When CrFeB<sub>8</sub> (space group #10) is calculated with MACE-MPA-0 (machine-learned potential), the volume is 7.3 Å³ per atom.
When ScFe<sub>3</sub>Pt<sub>3</sub>P<sub>4</sub> (space group #38) (ferromagnetic (001) planes stacked antiferromagnetically) is calculated with PBE, the magnetic moment is 0.00 μB per atom.
We ran PBE on Be5Fe2Al4 (space group C2/m) (-3.6% biaxial strain in the (001) plane) and found that its longest distance from Al to its first shell of neighbours is 2.952 Å and its strain normal to the (001) plane is 1.837 %.
When delta1-molybdenum mononitride (+1% uniaxial deformation along [1-100]) is calculated with r2SCAN, the volume is 10.2 Å³ per atom. Experimentally, unstrained MoN (P63mc) has a volume of 10.01 Å³/atom (diffraction).
When Na3LiCl3I (space group R3m) is calculated with PBEsol, the lattice constant a is 4.020 Å, the lattice constant c is 39.65 Å, the density is 2.776 g/cm³, the mean distance to the nearest neighbour is 2.804 Å, the shortest distance from I to its first shell of neighbours is 3.096 Å and the longest distance from I to its first shell of neighbours is 3.096 Å.
We ran r2SCAN on ScTlSe<sub>2</sub> (space group #166) (-3.6% [0001] uniaxial strain, lateral dimensions fixed) (remark: without LO-TO splitting) and found that its highest zone-center phonon is 270 cm⁻¹.
We ran SCAN on VTaSi<sub>4</sub> (space group #12) and found that its calculated band gap is 0.00 eV.
When HfZrPdPtSi2 (space group Pmc21) (-0.8% biaxial strain in the (010) plane) is calculated with PBEsol, the energy relative to the unstrained cell is 2.316 meV/atom and the mean in-plane stress, positive in tension is -2.903 GPa.
When Ba<sub>4</sub>GaTaO<sub>8</sub> (space group #12) (+3.6% uniaxial deformation along [100]) is calculated with PBEsol (remark: doubtful), the hole mass (harmonic mean over directions) is 2.410 m_e.
We ran PBEsol on ordered In<sub>0.75</sub>Al<sub>0.25</sub>Sb (space group #160) ((0001) biaxial strain, ε = +1.5%) and found that its strain normal to the (0001) plane is -0.895 %.
We ran PET-OMat-S (machine-learned potential) on Al2AsSb (space group R3m) (-1.5% biaxial strain in the (0001) plane) and found that its lowest optical phonon at the zone centre (negative if imaginary) is 58.00 cm⁻¹.
We ran HSE06@PBE on BaPbLaPO6 (space group F-43m) (+2% biaxial strain in the (001) plane) and found that its calculated smallest direct gap is 4.365 eV.